In the lab, ZnRh2O4 (Fd-3m) shows a volume of 11.12 Å³/atom (diffraction). According to HSE06 hybrid DFT, ZnRh₂O₄ spinel has a cell volume per atom of 11 Å³/atom.
At the r2SCAN meta-GGA level, copper zinc aluminum telluride (CuZn₂AlTe₄) in I4̄2m shows a r2SCAN phonon thermal conductivity in the a direction at 300 K from Boltzmann transport theory of 11.29 W m-1 K-1, a lattice thermal cond. κ_latt ∥ b (T = 300 K, r2SCAN, Boltzmann eq.) of 11.29 W m-1 K-1, a phonon thermal conductivity along the c axis at 300 K from r2SCAN Boltzmann transport calculations of 11.22 W m-1 K-1, a thermal-conductivity-weighted median phonon mean free path at 300 K from r2SCAN BTE calculations of 203.5 nm, a lattice contribution to the thermal conductivity at 300 K (directional average, single isotope per element, r2SCAN + BTE) of 11.55 W m-1 K-1 and a four-phonon (4ph) share of scattering among the phonons responsible for heat transport at 300 K from the Peierls–Boltzmann equation in r2SCAN of 15.0 %.
According to Boltzmann equation in r2SCAN, BaCa₂(AsO₄)₂ in R3̄ has a wave-like tunneling fraction of the lattice thermal conductivity at 300 K from the Boltzmann transport equation with r2SCAN of 18.99 %, a max/min LTC anisotropy at 300 K (DFT-r2SCAN + BTE) of 1.20, a 300 K lattice thermal conductivity (LTC) in the lowest-κ direction from r2SCAN Boltzmann transport calculations of 1.85 W m-1 K-1, an average phonon linewidth-to-frequency ratio at 300 K from the Boltzmann transport equation with r2SCAN of 3.30 % and a mean phonon thermal conductivity at 300 K calculated with the r2SCAN functional of 1.97 W m-1 K-1.
At the rev-vdW-DF2 level, potassium copper selenide (KCuSe₂) in Pnma shows a magnetization M of 0.0 μB per atom.
According to r2SCAN meta-GGA, L21 ScNi₂Al has a magnetization M of 0.0 μB per atom.
According to HSEsol, indium aluminum telluride (InAlTe₃) in Cc has a magnetization M of 0.0 μB per atom.
According to r2SCAN meta-GGA, cesium protactinium oxide (CsPaO₃) in Pm3̄m has a ΔH_f of -3.3 eV atom⁻¹.
According to isotropic Eliashberg theory in PBEsol, zirconium aluminum carbide (Zr₃AlC₄) in Pm3̄m has an isotropic Eliashberg T_c of 0.8 K.
At the r2SCAN+rVV10, at 300 K with vibrations level, dysprosium tin selenide (Dy₅SnSe₄) in I4/m shows a vibrationally corrected r²SCAN volume at 300 K of 24.85 Å³/atom.
At the r2SCAN+rVV10 level, Ni₃TeSe in R3 shows a ΔH_f of -0.2 eV atom⁻¹.
According to r2SCAN meta-GGA, Al₅As₃Se₃ in Cm has a mass density of 3.76 g/cm3, a formation energy with respect to competing phases of 16 meV/atom and a cohesive energy (E_coh) of 3.89 eV atom⁻¹.
At the r2SCAN+rVV10 level, the (101̄0) facet of barium scandium telluride (Ba₃ScTe₅) in P6₃/mcm shows a surface energy γ of 0.5 J m-2.
According to r2SCAN meta-GGA, LaRhSn in P-62m has a cell volume per atom of 23 Å³/atom.
At the r2SCAN+rVV10 level, Ag₂MgGeTe₄ in I4̄ shows a cell volume per atom of 31 Å³/atom.
According to r2SCAN meta-GGA, TaMnP in Pnma has a calculated bandgap energy of 0.0 eV.
At the r2SCAN+rVV10 level, the (101) facet of copper indium sulfide (Cu₂InS₃) in Cc shows a surface energy γ of 0.7 J m-2.
At the r2SCAN+rVV10 level, Ti₄ZnBi₂ intermetallic in I4/mcm shows a mass density of 8.04 g/cm3, a formation energy with respect to competing phases of -7 meV/atom, a cohesive energy (E_coh) of 4.06 eV atom⁻¹ and an electronic density of states at the Fermi level N(E_F) of 0.63 per eV per atom.
According to DD-r2SCANH with spin-orbit coupling, barium scandium oxide (Ba₂Sc₂O₅) in Ima2 has a calculated bandgap energy of 5.1 eV.
At the r2SCAN+rVV10 level, Nb4H3Se2S6 in P63/mmc shows an E_exf per unit area of 21.9 meV/Å^2.
According to r2SCAN+rVV10, Ba₂TeO₅ in Pnma has a ΔH_f of -2.4 eV atom⁻¹.
According to HSE06 hybrid DFT, sodium cadmium tin oxide (Na₂CdSn₃O₈) in R3̄m has a calculated min. direct gap of 3.15 eV, a mass density of 5.54 g/cm3 and a formation energy with respect to competing phases of 13 meV/atom.
At the r2SCAN meta-GGA level, PdPS in Pbcn (gap: HSE06, wavelength: 1550, thickness: 500) shows a calculated Kane energy E_P of the lowest direct interband transition of 0.09 eV.
According to phonons alone in r2SCAN, at 300 K, ScGa2 in Cmmm has an electron MFP at 300 K from r²SCAN of 7.4 nm.
At the r2SCAN+rVV10 level, the (150) facet of calcium bismuth oxide (Ca₃Bi₂O) in Cmcm shows a surface energy γ of 0.6 J m-2.
According to r2SCAN meta-GGA, strontium iridium copper silicide (Sr₂Ir₂CuSi₃) in Amm2 has a magnetization M of 0.0 μB per atom.
At the r2SCAN+rVV10 level, LaHBr2 in P63/mmc shows a maximum zone-center phonon frequency without the nonanalytic correction of 1019 cm^-1, a frequency of the most intense Raman mode in the 120–400 cm⁻¹ range of 149 cm^-1, a differential Raman cross-section per unit volume of the most intense peak between 120 and 400 cm⁻¹ of 298.7 10⁻⁹ per cm and steradian, an integrated intensity of the strongest Raman peak between 120 and 400 cm⁻¹ relative to the whole spectrum of 54 % and a combined scattering efficiency of all Raman peaks from 120 to 400 cm⁻¹ (longitudinal optical phonons omitted) of 358.2 10⁻⁹ per cm and steradian.
According to r2SCAN meta-GGA, Ru₈Rh intermetallic in I4/mmm has a magnetization M of 0.0 μB per atom.
According to the Bethe-Salpeter equation (on r2SCAN's bands), scheelite HfGeO₄ has a BSE binding energy of the lowest singlet exciton of 0.618 eV, a singlet–triplet energy gap ΔE_ST of 98.6 meV, a f_osc (first bright exciton, optimal polarization) of 2.4 per nm³, a first bright exciton's total oscillator strength of 1.58 per nm³, an energy of the first non-dark singlet exciton relative to the lowest singlet of 0.000 meV and a first bright exciton energy above S_1 of 0.000 meV.
According to r2SCAN+rVV10, SrPd₂Bi₂ intermetallic in P2₁/m has an a-axis plasma frequency of 4.38 eV, a plasma frequency along the b axis of 4.40 eV, a plasma frequency along the c axis of 2.86 eV and a max. eigenvalue of the ω_p tensor of 4.40 eV.
At the HSE06 hybrid DFT level, SrGaO(BO₃) in Ccc2 shows a calculated bandgap energy of 5.6 eV.
According to r2SCAN+rVV10, CaPbTe2 in P4/mmm has a ΔH_f of -1.2 eV atom⁻¹.
At the Boltzmann equation in the hybrid HSE06, with Mg's mass set to 112 level, lutetium magnesium telluride (Lu₂MgTe₄) in Fd3̄m (temperature: 300, mass of: Mg, mass: 112.0) shows a relative coherence contribution to the lattice thermal conductivity at 300 K (BTE, HSE06, mass of one element modified) of 4.66 %, a proportion of heat-carrying phonon scattering due to 4-phonon interactions at 300 K (Peierls-Boltzmann equation, HSE06 hybrid functional, one element assigned a different mass) of 10.7 %, a κ_L-weighted median phonon MFP at 300 K (HSE06 BTE, one element's atomic mass modified) of 127.7 nm, a κ_lat(300 K) along the a axis from the BTE with HSE06 force constants and mass substitution on one element of 2.81 W m-1 K-1, a b-axis lattice thermal conductivity κ_lat at 300 K with mass substitution on one element (HSE06, phonon BTE) of 2.81 W m-1 K-1 and a lattice thermal conductivity along the c axis at 300 K (BTE, HSE06) with the atomic mass of one element altered of 2.81 W m-1 K-1.